delta-TaON / DFT-HSE06 / computed band gap 2.6 eV; vs experiment: TaON (P21/c): band gap 2.25 eV (powder, optical)
RuVO4 (Cmmm) / DFT-r2SCAN / volume 10 Å³ per atom
BeThO3 (Pm-3m, #221) / DFT-r2SCAN / volume 10 Å³ per atom
HfTa4As5 (R3m, #160) / r2SCAN+rVV10 / magnetic moment 0.0 μB per atom